First-principles data

When Ni3ZnSi2 (space group No. 191) is calculated with rSCAN, the near-Fermi-level density of states (DOS, window half-width ≈ 0.2 eV) is 0.426 states/eV per atom.

We ran r2SCAN meta-GGA on palladium ditelluride (space group No. 164) (uniaxial ε_[11-20] = +2%, ε⊥ = 0) and found that its near-Fermi-level density of states (DOS, window half-width ≈ 0.2 eV) is 0.456 states/eV per atom, its mean Fermi velocity ⟨vF⟩ is 6.393 10⁵ m/s, its strain energy per atom is 3.381 meV/atom and its uniaxial normal stress (compression negative) is 2.202 GPa.

We ran DFT-LDA on rhombohedral lanthanum ferrite (at 7.5 GPa) and found that its near-Fermi-level density of states (DOS, window half-width ≈ 0.2 eV) is 0.661 states/eV per atom, its electron spin polarization in an energy window around EF is -66.30 % and its maximum spin magnetic moment on a single atom is 2.527 μB. When LaFeO3 (Pnma) at ambient pressure is measured, the ordered moment is 4.65 μB (for Fe, 43 K, neutron powder diffraction).

When Pt4ZnGe2 (space group No. 123) is calculated with GGA-PBEsol, the near-Fermi-level density of states (DOS, window half-width ≈ 0.2 eV) is 0.307 states/eV per atom.

When TiPd5 (space group Cmmm) is calculated with DFT-LDA, the near-Fermi-level density of states (DOS, window half-width ≈ 0.2 eV) is 0.575 states/eV per atom.

When orthorhombic OsB2 (space group Pmmn) is calculated with TPSS, the near-Fermi-level density of states (DOS, window half-width ≈ 0.2 eV) is 0.201 states/eV per atom.

We ran GGA-PBEsol on TaNi5 (space group No. 65) (fixed VNi5 cell) and found that its near-Fermi-level density of states (DOS, window half-width ≈ 0.2 eV) is 0.744 states/eV per atom.

We ran DFT-LDA on ZrRu2Sn (space group No. 225) (+1% (001) biaxial strain, out-of-plane dimension fixed) and found that its near-Fermi-level density of states (DOS, window half-width ≈ 0.2 eV) is 0.124 states/eV per atom.

When NbRuSi (space group P-6m2) (+3% biaxial strain in the (10-10) plane, other dimensions held) is calculated with GGA-PBEsol, the near-Fermi-level density of states (DOS, window half-width ≈ 0.2 eV) is 0.567 states/eV per atom, the mean Fermi velocity ⟨vF⟩ is 4.993 10⁵ m/s, the strain energy per atom is 39.81 meV/atom and the avg. in-plane stress (+ = tension) is 13.55 GPa.

When half-Heusler VCoSb (at 2.5 GPa) is calculated with DFT-LDA, the near-Fermi-level density of states (DOS, window half-width ≈ 0.2 eV) is 1.274 states/eV per atom, the mean Fermi velocity ⟨vF⟩ is 1.198 10⁵ m/s, the electron spin polarization in an energy window around EF is 89.12 % and the maximum spin magnetic moment on a single atom is 0.927 μB.

When ZrIr2 (space group No. 65) (fixed TiIr2 cell) is calculated with GGA-PBEsol, the near-Fermi-level density of states (DOS, window half-width ≈ 0.2 eV) is 0.518 states/eV per atom.

We ran r2SCAN meta-GGA on V2MoIr (space group No. 225) and found that its near-Fermi-level density of states (DOS, window half-width ≈ 0.2 eV) is 0.995 states/eV per atom, its free-carrier plasma energy averaged over all directions is 4.680 eV and its direction-averaged resistivity scaling figure of merit (ρ0λ) is 7.983 10⁻¹⁶ Ω m².

When MgLaPd2Al (space group No. 119) is calculated with GGA-PBEsol, the near-Fermi-level density of states (DOS, window half-width ≈ 0.2 eV) is 0.570 states/eV per atom.

When ditantalum silicide (space group No. 140) (ε_biax = +3% in the (001) plane) is calculated with GGA-PBEsol, the near-Fermi-level density of states (DOS, window half-width ≈ 0.2 eV) is 0.560 states/eV per atom, the strain energy per atom is 35.23 meV/atom and the avg. in-plane stress (+ = tension) is 11.56 GPa.

We ran HSE06 hybrid DFT on PtAg3Zn4 (space group No. 123) and found that its near-Fermi-level density of states (DOS, window half-width ≈ 0.2 eV) is 0.230 states/eV per atom.

When PdCu4 (space group No. 87) is calculated with LDA (VWN), the near-Fermi-level density of states (DOS, window half-width ≈ 0.2 eV) is 0.326 states/eV per atom.

When Cd3Sb2 (space group No. 164) is calculated with rev-vdW-DF2, the near-Fermi-level density of states (DOS, window half-width ≈ 0.2 eV) is 0.351 states/eV per atom.

When VW2N3 (space group Cm) is calculated with HSE06 hybrid DFT, the near-Fermi-level density of states (DOS, window half-width ≈ 0.2 eV) is 0.440 states/eV per atom.

When HfVCN (space group No. 187) is calculated with BLYP (remark: doubtful: the average over energy may be far from the value at the Fermi level itself, and can even change the other way), the near-Fermi-level density of states (DOS, window half-width ≈ 0.2 eV) is 0.180 states/eV per atom.

We ran r2SCAN+rVV10 on CaPd3ZnAl (space group No. 10) (fixed CaNi3ZnAl cell) and found that its near-Fermi-level density of states (DOS, window half-width ≈ 0.2 eV) is 0.357 states/eV per atom.

We ran r2SCAN meta-GGA on LuPtP (space group P-6m2) and found that its near-Fermi-level density of states (DOS, window half-width ≈ 0.2 eV) is 0.328 states/eV per atom, its mean Fermi velocity ⟨vF⟩ is 6.372 10⁵ m/s, its free-carrier plasma energy averaged over all directions is 4.629 eV, its intraband plasma frequency ωp (E ∥ ab) is 4.537 eV, its c-axis Drude plasma frequency is 4.809 eV and its direction-averaged resistivity scaling figure of merit (ρ0λ) is 16.36 10⁻¹⁶ Ω m².

When Sr2Zn2Al (space group No. 71) is calculated with r2SCAN meta-GGA, the near-Fermi-level density of states (DOS, window half-width ≈ 0.2 eV) is 0.550 states/eV per atom, the free-carrier plasma energy averaged over all directions is 4.313 eV and the direction-averaged resistivity scaling figure of merit (ρ0λ) is 16.66 10⁻¹⁶ Ω m².

We ran DFT-LDA on Sn4SiGe5 (space group No. 44) and found that its near-Fermi-level density of states (DOS, window half-width ≈ 0.2 eV) is 0.087 states/eV per atom.

When MgAg2Zn3 (space group No. 191) is calculated with r2SCAN+rVV10, the near-Fermi-level density of states (DOS, window half-width ≈ 0.2 eV) is 0.283 states/eV per atom.

When PbCrF6 (space group No. 148) is calculated with MS-B86bl, the near-Fermi-level density of states (DOS, window half-width ≈ 0.2 eV) is 0.789 states/eV per atom, the electron spin polarization in an energy window around EF is 100 % and the maximum spin magnetic moment on a single atom is 2.030 μB.

When LaCd5 (space group No. 191) is calculated with GGA-PBEsol, the near-Fermi-level density of states (DOS, window half-width ≈ 0.2 eV) is 0.442 states/eV per atom, the VRH shear modulus G is 31.03 GPa, the Young's modulus (Voigt–Reuss–Hill average) is 80.43 GPa, the elastic constant C11 is 98.25 GPa, the elastic constant C12 is 48.47 GPa and the elastic constant C13 is 46.09 GPa.

We ran r2SCAN meta-GGA on Ti2NbAl3 (space group No. 65) and found that its near-Fermi-level density of states (DOS, window half-width ≈ 0.2 eV) is 0.613 states/eV per atom, its free-carrier plasma energy averaged over all directions is 4.851 eV and its direction-averaged resistivity scaling figure of merit (ρ0λ) is 10.86 10⁻¹⁶ Ω m².

We ran r2SCAN meta-GGA on KSrHf2O6 (space group No. 123) (fixed KSrNb2O6 cell) and found that its near-Fermi-level density of states (DOS, window half-width ≈ 0.2 eV) is 0.643 states/eV per atom.

We ran HSE06+D3(BJ) on HfNbSe2Te2 (space group No. 164) (fixed HfTiSe2Te2 cell) and found that its near-Fermi-level density of states (DOS, window half-width ≈ 0.2 eV) is 0.437 states/eV per atom.

When Ni2In2Sb (space group P-3m1) is calculated with DFT-LDA, the near-Fermi-level density of states (DOS, window half-width ≈ 0.2 eV) is 0.560 states/eV per atom.

We ran GGA-PBEsol on CuGaSi2O6 (space group No. 155) and found that its near-Fermi-level density of states (DOS, window half-width ≈ 0.2 eV) is 0.252 states/eV per atom.

When ZrV2S4Se2 (space group No. 164) is calculated with r2SCAN+rVV10, the near-Fermi-level density of states (DOS, window half-width ≈ 0.2 eV) is 0.355 states/eV per atom, the electron spin polarization in an energy window around EF is 84.66 % and the maximum spin magnetic moment on a single atom is 1.280 μB.